crystal  symmetry  system  theory  remark  result  observed
Co<sub>6</sub>Pd  I4/mmm  -  PBEsol+DMFT  -  highest long-lived on-site d-electron moment in the paramagnetic (PM) phase 1.211 Bohr magnetons; largest unscreened (instantaneous) d-shell local moment 1.752 Bohr magnetons; ratio of the quasiparticle effective mass to the band mass 2.885  -
Ga<sub>5</sub>P<sub>3</sub>As<sub>2</sub>  Imm2  -  MACE-MPA-0 (machine-learned potential)  -  lowest optical phonon frequency at Γ (imaginary shown as negative) 70.97 1/cm  -
ZrTaC2  P4/nmm  (100) surface, 8.0 Å film  r²SCAN+SOC  -  calculated band gap 0.00 eV  -
ZrMoSe4  -  sheet  r²SCAN  -  lattice parameter a 3.510 angstrom; b-axis length 12.18 angstrom; distance between the outermost atomic planes 3.393 angstrom  -
Ba2CuO3  Immm  (100) surface, 7.5 Å film  MS-PBEl  -  electronic density of states near the Fermi level (within about 0.2 eV) 0.242 states/eV per atom  -
HfMoGa<sub>6</sub>  P4/mmm  Hf<sub>Ga</sub><sup>0</sup> (next to 8 Ga and 4 Hf), cell size N<sub>atoms</sub> = 32  r²SCAN+SOC  -  electronic density of states near the Fermi level (within about 0.4 eV) 0.381 states/eV per atom  -
foordite (SnNb<sub>2</sub>O<sub>6</sub>)  -  (001) facet, film thickness 11.1 Å  HSE06  -  calculated band gap 3.25 eV  bulk SnNb2O6 (C2/c): band gap = 2.3 eV
SnGaF<sub>5</sub>  C2/c  Tl<sub>Sn</sub>, 1/4 substitution  SevenNet-l3i5 (machine-learned potential)  -  substitution energy E<sub>sub</sub> 0.89 eV  -
Ga<sub>6</sub>As<sub>5</sub>Sb  Pm  Va<sub>As</sub><sup>0</sup> (site 2 of 5), cell size N<sub>atoms</sub> = 48  HSE06  -  calculated widest gap in the density of states around E<sub>F</sub> 0.352 eV; calculated HOMO-LUMO gap 0.000 eV  -
Ta<sub>3</sub>Cu  Pm-3n  Zr<sub>Ta</sub>, 1/24 substitution  r²SCAN+SOC  doubtful: it includes the strain energy of another functional's geometry  substitution energy E<sub>sub</sub> -0.01 eV  -
W<sub>2</sub>Mo<sub>2</sub>Ru<sub>10</sub>AgIr  Imm2  -  SevenNet-0 (machine-learned potential)  -  atomic volume 14.8 Å3/atom  -
Co<sub>2</sub>Ga<sub>2</sub>Sn  P-3m1  -  r²SCAN  -  lattice parameter a 4.184 angstrom; unit cell dimension c 4.871 angstrom  -